Calculated properties

## rhombohedral CoCu (R-3m, #166)
DFT (r2SCAN) results
unscreened plasma energy of free electrons: 7.06 eV
least unscreened plasma energy over polarisations: 6.48 eV
lowest plasmon: 11.36 eV
plasmonic quality −ε1/ε2 at 633 nm: 0.68
sunlight absorbed by an opaque piece: 27 %
daylight through a 10 nm film: 24 %

## Sc2Pt9Ag (P4/mmm)
DFT (r2SCAN) results
electrons per atom (filled shells, Sc 3d): 1.8
band centre from the Fermi level (filled shells, Sc 3d): -3.15 eV
electrons per atom (filled shells, Pt 5d): 9.0
band centre from the Fermi level (filled shells, Pt 5d): -3.27 eV
electrons per atom (filled shells, Ag 4d): 9.8
band centre from the Fermi level (filled shells, Ag 4d): -4.36 eV

## tetragonal Rh4Pd2In2C (P4/mmm, #123)
DFT (r2SCAN) results
width of hyperbolic range: 0.00 eV
mean interband ε2 from 800 to 2500 nm: 37

## tetragonal Mg3InTe4 (I-42m, #121)
r2SCAN+rVV10 results
resistivity times mean free path along worst axis: 320 ×10⁻¹⁶ Ω m²

## monoclinic Ag7In4Ga (C2/m, #12)
DFT (r2SCAN) results
mean Bader basin volume (Ag): 19.2 Å³
mean Bader basin volume (In): 20.8 Å³
mean Bader basin volume (Ga): 18.1 Å³

## orthorhombic InS (Immm, #71)
r2SCAN+rVV10 results
quadrupole coupling size (S): 5.57 MHz
highest NQR line (S): 2.87 MHz

## monoclinic K2NaBO3 (C2, #5)
DFT (r2SCAN) results
hole mass (along a): 12 m_e
hole mass (along b): 21 m_e

## monoclinic TlPu(AsO4)2 (C2/m, #12)
DFT (r2SCAN) results
magnetisation: 0.17 T

## tetragonal PrRuSi (P4/nmm, #129)
DFT (r2SCAN) results
volume: 21.0 Å³ per atom
expt.: volume = 20.15 Å³/atom (diffraction)

## CrAl10 (Fd-3m)
DFT (r2SCAN) results
remark: metallic, and in good metals electrons carry most of the heat
bulk over shear modulus: 1.86
longitudinal sound speed: 7.24 km/s
transverse sound speed: 4.05 km/s
mean sound speed: 4.51 km/s
Debye temperature: 527 K
minimum lattice thermal conductivity: 1.3 W/(m K)

## Pd2Se3 (Cmcm)
r2SCAN+SOC results
valence spin splitting: 0.00 meV
valence spin splitting coefficient α: 0.00 eV Å
conduction spin splitting: 0.00 meV
conduction spin splitting coefficient α: 0.00 eV Å

## LiRa2AmO6 (Fm-3m)
DFT (r2SCAN) results
magnetic moment: 0.00 μB per atom

## monoclinic Au6AlGe2 (C2/m, #12)
DFT (r2SCAN) results
resistivity times mean free path along worst axis: 15.1 ×10⁻¹⁶ Ω m²

## hexagonal Mg4IrPtGe2 (P-6m2, #187)
DFT (r2SCAN) results
nearest neighbours (Ir–Ge): 2.50 Å
nearest neighbours (Pt–Ge): 2.50 Å
nearest neighbours (Mg–Mg): 2.80 Å
nearest neighbours (Mg–Ir): 2.83 Å

## orthorhombic TiSnSb (Fddd, #70)
DFT (r2SCAN) results
electrons per atom (filled shells, Sb 5s): 1.7
band centre from the Fermi level (filled shells, Sb 5s): -9.22 eV
electrons per atom (filled shells, Sb 5p): 3.4
band centre from the Fermi level (filled shells, Sb 5p): -2.95 eV

## orthorhombic Y2Fe2RhIr2B4 (Fmmm, #69)
DFT (r2SCAN) results
mean Bader basin volume (Y): 14.8 Å³
mean Bader basin volume (Fe): 12.4 Å³
mean Bader basin volume (Rh): 18.9 Å³
mean Bader basin volume (Ir): 19.1 Å³
mean Bader basin volume (B): 9.0 Å³